DFT results

## alpha-Ti (space group P63/mmc)
HISS results
average volume per atom: 17.1 Å³/atom
experimental value: volume = 17.66 Å³/atom (diffraction)

## cesium thallium titanium fluoride CsTlTiF6 (space group P312)
PET-MAD-S 1.6 (machine-learned potential) results
average volume per atom: 22.2 Å³/atom

## intermetallic MgSc2In (space group P4/mmm)
LAK results
average volume per atom: 23.2 Å³/atom

## ZrSeH2 (space group R3m)
HSE06 results
average volume per atom: 12.2 Å³/atom

## Li5AgH4At2 (space group C222)
PBEsol results
average volume per atom: 15.2 Å³/atom

## yttrium gallium oxide Y3GaO6 (space group Cmc2_1), at 8 GPa
HSE06 results
average volume per atom: 12.6 Å³/atom

## intermetallic Rh2PdZn3 (space group P4/mmm), at 8 GPa
BEEF-vdW results
average volume per atom: 13.6 Å³/atom

## intermetallic Nb11Os (space group Immm), at 3 GPa
PBEsol results
average volume per atom: 16.8 Å³/atom

## PNO (space group Cc)
PBEsol results
average volume per atom: 12.7 Å³/atom

## intermetallic Ti4PdAg3 (space group P4/mmm)
MACE-MPA-0 (machine-learned potential) results
average volume per atom: 16.8 Å³/atom

## barium indium oxide Ba3In2O6 (space group I4/mmm), +1% uniaxial strain along [110]
MACE-MPA-0 (machine-learned potential) results
average volume per atom: 18.2 Å³/atom
experimental value: unstrained Ba3In2O6 (I4/mmm): volume = 17.33 Å³/atom (diffraction)

## AlSeF (space group C2/m)
r²SCAN+D3(BJ) results
average volume per atom: 19.2 Å³/atom

## titanium gallium silicide TiGaSi (space group Cmcm), +1.2% biaxial strain in the (001) plane
HISS results
average volume per atom: 14.9 Å³/atom

## indium nitride InN (space group F-43m), -2.4% uniaxial strain along [111]
r²SCAN+D4 results
average volume per atom: 15.4 Å³/atom
experimental value: unstrained InN (P63mc): volume = 15.39 Å³/atom (diffraction)

## zinc oxide ZnO (space group P6_3mc)
r²SCAN0 results
average volume per atom: 11.6 Å³/atom

## CaZnAsF (space group P4/nmm)
PET-OMAD-S (machine-learned potential) results
average volume per atom: 16.9 Å³/atom

## cadmium fluoride CdF2 (space group P3m1)
r²SCAN+D3(BJ) results
average volume per atom: 13.4 Å³/atom
experimental value: CdF2 (Fm-3m): volume = 13.03 Å³/atom (diffraction)

## cesium rubidium lithium iodide CsRbLi2I4 (space group Imm2)
PBEsol results
average volume per atom: 39.7 Å³/atom

## Al4GeSb2Te (space group I-42m)
HISS+SOC results
average volume per atom: 27.8 Å³/atom

## Sc3Te2Se (space group P-3m1)
PBEsol results
average volume per atom: 22.8 Å³/atom

## Rh3Zn2Sb (space group P-3m1)
r²SCAN+D3(BJ)-ATM+SOC results
average volume per atom: 14.4 Å³/atom

## hafnium zirconium ruthenium nitride Hf2ZrRuN4 (space group P4mm)
HISS results
average volume per atom: 11.2 Å³/atom

## CsAg2Cl2I (space group P2_1/m)
MACE-MPA-0 (machine-learned potential) results
average volume per atom: 36.1 Å³/atom

## intermetallic WAg2Cu (space group P4/mmm)
SevenNet-l3i5 (machine-learned potential) results
average volume per atom: 15.4 Å³/atom